{"formula": "CuIn3P2Te2", "sg": "P-4m2", "xc": "PET-MAD-S 1.6+D3(BJ) (machine-learned potential)", "formation energy [eV per atom]": -0.34}
{"formula": "Au2Ag3NiIn2", "sg": "Amm2, #38", "xc": "MACE-MPA-0 (machine-learned potential)", "formation energy [eV per atom]": -0.05}
{"formula": "V2AlO6", "sg": "C2/m, #12", "xc": "DFT (PBEsol)", "formation energy [eV per atom]": -2.53}
{"formula": "WV2O6", "sg": "C2, #5", "xc": "r2SCAN meta-GGA", "remark": "not the ground state; doubtful: it includes the strain energy of another functional's geometry", "formation energy [eV per atom]": -2.26}
{"formula": "TaMo6", "sg": "Fmmm, #69", "xc": "r²SCAN+SOC", "remark": "doubtful: it includes the strain energy of another functional's geometry", "formation energy [eV per atom]": -0.05}
{"formula": "Pb2Sn6Se7S", "sg": "Cm, #8", "xc": "r2SCAN meta-GGA", "formation energy [eV per atom]": -0.49}
{"formula": "Ti2N2Te", "sg": "P-3m1, #164", "xc": "r²SCAN+D3(BJ)", "formation energy [eV per atom]": -1.38}
{"formula": "Cd4SnO5", "sg": "I4/mmm, #139", "xc": "r2SCAN meta-GGA", "formation energy [eV per atom]": -1.16}
{"formula": "In2Al3As4Bi", "sg": "I-4m2, #119", "xc": "SCAN", "remark": "doubtful: it includes the strain energy of another functional's geometry", "formation energy [eV per atom]": -0.33}
{"formula": "CdHgGe2P3As", "sg": "P1, #1", "xc": "BEEF-vdW", "remark": "doubtful: it includes the strain energy of another functional's geometry", "formation energy [eV per atom]": 0.03}
{"formula": "Nb4Fe5Ge", "sg": "P4/mmm", "xc": "r2SCAN meta-GGA", "formation energy [eV per atom]": 0.05}
{"formula": "ZrSHCl", "sg": "R3m", "xc": "rev-vdW-DF2", "formation energy [eV per atom]": -1.54}
{"formula": "Ti3TaCd2C2", "sg": "P3m1, #156", "xc": "SCAN", "remark": "doubtful: it includes the strain energy of another functional's geometry", "formation energy [eV per atom]": -0.60}
{"formula": "Ti6W5Co", "sg": "Immm, #71", "xc": "DFT (PBEsol)", "formation energy [eV per atom]": -0.01}
{"formula": "AlNb2Mo", "sg": "Fm-3m, #225", "xc": "rMS-RPBEl", "formation energy [eV per atom]": -0.09}
{"formula": "kesterite-type CZTSe", "xc": "DFT-LDA", "remark": "doubtful: it includes the strain energy of another functional's geometry", "formation energy [eV per atom]": -0.25, "experimental value": "formation enthalpy -392 kJ/mol (calorimetry of direct synthesis from the elements)"}
{"formula": "Rh8AgAu", "sg": "P2/m, #10", "xc": "DFT (PBEsol)", "formation energy [eV per atom]": 0.08}
{"formula": "Mn5HgSe3Te3", "sg": "P3m1", "xc": "DFT (PBEsol)", "formation energy [eV per atom]": -0.02}
{"formula": "Na2SiS3", "sg": "Cmc21, #36", "xc": "DFT (PBEsol)", "formation energy [eV per atom]": -1.01}
{"formula": "K2MnI6", "sg": "Fm-3m, #225", "xc": "r2SCAN meta-GGA", "formation energy [eV per atom]": -1.14}
{"formula": "Ti4C2SnPb", "sg": "P2/m, #10", "xc": "DFT (PBEsol)", "formation energy [eV per atom]": -0.71}
{"formula": "Ti2MnAu2CoAl2", "sg": "P-4m2, #115", "xc": "DFT-LDA", "remark": "doubtful: it includes the strain energy of another functional's geometry", "formation energy [eV per atom]": -0.39}
{"formula": "Zr2NiBiP", "sg": "P63/mmc, #194", "xc": "MACE-MPA-0 (machine-learned potential)", "formation energy [eV per atom]": -0.78}
{"formula": "TeSe", "sg": "P63mc, #186", "xc": "r2SCAN meta-GGA", "formation energy [eV per atom]": 0.36}